Computed values

Within GGA-PBEsol, Au2In2SnSb (R3m) is found to have a volume per atom of 24.3 Å³/atom.
monoclinic zinc tungsten oxide (+1% biaxial strain in the (010) plane) was studied in HSE06, where its volume per atom equals 11.2 Å³/atom. Experiment gives unstrained ZnWO4 (P2/c) a volume of 11.03 Å³/atom (diffraction).
Within MACE-MPA-0 (machine-learned potential), TiAl3-type VPt3 (+1.5% biaxial strain in the (100) plane) is found to have a volume per atom of 15.1 Å³/atom. As measured, unstrained VPt3 (I4/mmm) has a volume of 14.58 Å³/atom (diffraction).
Within r²SCAN, Pb5SnZnSe7 (R3m) (-1% uniaxial strain along [0001]) is found to have a volume per atom of 27.6 Å³/atom.